Simulation summary

Formula & Symmetry & Case & Theory & Remark & Result & expt. \\
\hline
LiAl2Se3I & Cm & - & r2SCAN+rVV10, for one domain at 0 K & - & magnitude of the longitudinal piezoelectric coefficient d$_{33}$ along c 0.3 pC/N & - \\
Ba$_{2}$Ga$_{2}$H$_{9}$F & R3 & - & hybrid DFT (HSE06) & - & theoretical band gap 4.38 eV & - \\
hemimorphite (Zn$_{4}$Si$_{2}$O$_{7}$(OH)$_{2}$·H$_{2}$O) & - & - & DFT (r2SCAN) & - & ρ 3.48 g cm⁻³; energy relative to competing phases 14 meV/atom; E$_{coh}$ 4.53 eV per atom & density 3.5 g/cm³ (hemimorphite, specific gravity of mineral) \\
NaAgH$_{2}$S$_{2}$ & P3m1 & - & DFT (r2SCAN) & - & V/N 19.1 Å^3/atom & - \\
Tl2BaSe2 & R-3m & - & DFT (r2SCAN) & - & clamped-ion permittivity ε$_{∞}$ computed with the r2SCAN functional 7.62 & - \\
NaSbS$_{2}$ & P2/c & - & DFT (r2SCAN) & - & V/N 23.8 Å^3/atom & NaSbS2 (P-1): volume 23.95 Å³/atom (diffraction) \\
B2 LuZn & Pm$\bar{3}$m & - & DFT (r2SCAN) & - & V/N 20.9 Å^3/atom & volume 21.27 Å³/atom (diffraction) \\
YCdAl$_{2}$ & P4/mmm & - & DFT (r2SCAN) & - & formation energy from the elements -0.36 eV per atom & - \\
Ti$_{4}$C$_{3}$N & Pm$\bar{3}$m & - & DFT (r2SCAN) & - & lowest principal value of ρ$_{e}$-ph at 300 K from the r2SCAN functional 15.19 micro-ohm cm; resistivity anisotropy ρ$_{max}$/ρ$_{min}$ (r2SCAN) 1; phonon contribution to the resistivity at 77 K (Ziman formula, r2SCAN meta-GGA) 0.70 micro-ohm cm; phonon-limited temperature coefficient of resistivity α (300 K) 0.51 % per K; Drude momentum relaxation time at T = 300 K calculated with r²SCAN 13.9 fs; r2SCAN plasma frequency 4.82 eV & - \\
HgZnSiTe$_{4}$ & I$\bar{4}$ & - & r2SCAN+rVV10 & - & lowest Γ-point optical vibrational wavenumber 42 cm^-1; highest zone-centre phonon wavenumber with the longitudinal-optical (LO) correction 369 cm^-1 & - \\
HgInAlTe$_{4}$ & I$\bar{4}$ & - & DFT (r2SCAN) & - & formation energy from the elements -0.45 eV per atom & - \\
nitratine (NaNO$_{3}$) & R$\bar{3}$c & - & r2SCAN, of the electrons alone, at long wavelengths & - & refractive index 1.486; birefringence Δn 0.219 & refractive index 1.5 (nitratine, at 589 nm, mean refractive index), size of the birefringence 0.251 (nitratite, at 589 nm, uniaxial negative) \\
hexagonal ε-NbN & - & - & DFT-PBEsol & - & square-wire resistivity ρ (w = 8 nm, T = 300 K) 50.0 micro-ohm cm & - \\
ordered Na$_{0.5}$Li$_{1.5}$Pb & Pnma & - & DFT (r2SCAN) & - & ρ 5.50 g cm⁻³; energy relative to competing phases 17 meV/atom; E$_{coh}$ 2.25 eV per atom; Fermi-level density of states 0.21 per eV per atom & - \\
ZrSn$_{6}$F$_{16}$ & C2/c & - & r2SCAN+rVV10 & - & ρ 4.97 g cm⁻³; E$_{coh}$ 4.56 eV per atom & - \\
alpha-SnS & Pnma & - & r2SCAN+rVV10 & without LO-TO splitting & top zone-centre optical mode 285 cm^-1 & - \\
Mo2BC & Cmcm & - & DFT (LDA) & - & 1/α at 30.4 nm (TDDFT) 8.6 nm; 1/α at 58.4 nm (TDDFT) 5.5 nm; TDDFT reflectance at 30.4 nm 2.37 %; TDDFT reflectance at 58.4 nm 33.7 % & - \\
PtInGa & P4/nmm & - & DFT (r2SCAN) & - & formation energy from the elements -0.60 eV per atom & - \\
marcasite-type OsP2 & Pnnm & - & DFT (r2SCAN) & - & clamped-ion dielectric permittivity ε(∞) 16.17; lowest Γ-point optical vibrational wavenumber 157 cm^-1; highest zone-centre phonon wavenumber with the longitudinal-optical (LO) correction 538 cm^-1; Pekar factor 1/ε$_{∞}$ − 1/ε_0 0.0254 & - \\
MgVFe$_{4}$Si$_{2}$ & P4/mmm & - & DFT-PBEsol & - & formation energy from the elements -0.41 eV per atom & - \\
Na$_{2}$PtP & R3m & - & phonons alone in r2SCAN, at 300 K & - & electronic mean free path ℓ at T = 300 K calculated with r²SCAN 5.2 nm & - \\
thortveitite-type Cd$_{2}$As$_{2}$O$_{7}$ & - & - & G0W0@r2SCAN (with r2SCAN's spin-orbit coupling added) & - & theoretical direct QP gap (G₀W₀+SOC) 4.94 eV; theoretical minimum direct gap minus fundamental gap from G0W0 with spin-orbit coupling 0.51 eV & - \\
YCrF$_{6}$ & R$\bar{3}$ & - & r2SCAN+U & - & largest atom-resolved magnetic moment 2.39 Bohr magnetons; volume magnetization μ$_{0M}$ 0.00 T; E(lowest non-FM order) − E(FM) -0.5 meV per magnetic atom & - \\
LaAgF$_{4}$ & P2$_{1}$/m & - & DFT (r2SCAN) & - & ρ 6.06 g cm⁻³; energy relative to competing phases 36 meV/atom; E$_{coh}$ 5.07 eV per atom & - \\
Os2SnGe2 & Pbcn & - & r2SCAN+rVV10 & - & formation energy from the elements 0.05 eV per atom & - \\
Cs$_{2}$HgF$_{4}$ & I4/mmm & - & HSE06, on the structure from r2SCAN, of the electrons alone, at long wavelengths & - & index of refraction calculated with HSE06 1.555; HSE06 birefringence 0.007 & - \\
Ru$_{2}$Pd$_{2}$Be$_{3}$ & I4/mmm & - & isotropic Eliashberg theory in PBEsol & - & isotropic Migdal–Eliashberg critical temperature 1.8 K & - \\
layered LiRhO$_{2}$ & - & temperature: 300, grain: 20 & DFT (r2SCAN) & - & four-phonon contribution to the total scattering rate of heat-carrying phonons at 300 K (BTE, r2SCAN) 31 %; phonon MFP at 50% of cumulative κ$_{L}$ at 300 K from the Boltzmann transport equation with r2SCAN 7.8 nm & - \\
LiSrSb & Pnma & - & r2SCAN+rVV10 & - & magnetic moment 0.00 μB/atom & - \\
Li6CaMg2O6 & R-3 & - & DFT (r2SCAN) & - & m*$_{DOS}$,e 0.55 m0; lightest principal electron mass 0.54 m0; electron effective mass in the heaviest direction 0.57 m0; energy of the next band above the CBM at the same k-point, relative to the CBM 2.30 eV; valence-band DOS effective mass 4.02 m0; hole effective mass in the lightest direction 1.90 m0 & - \\
PdAgPb$_{4}$ & I422 & - & anisotropic Eliashberg theory in PBEsol & - & superconducting critical temperature T$_{c}$ (anisotropic Migdal–Eliashberg) 1.5 K & - \\
AuZnGe & F$\bar{4}$3m & - & DFT (r2SCAN) & - & hyperbolic bandwidth 0.00 eV; C*$_{ab}$ 12; L* value 75; a* 4; b* value -12; smallest eigenvalue of the plasma frequency tensor 7.06 eV & - \\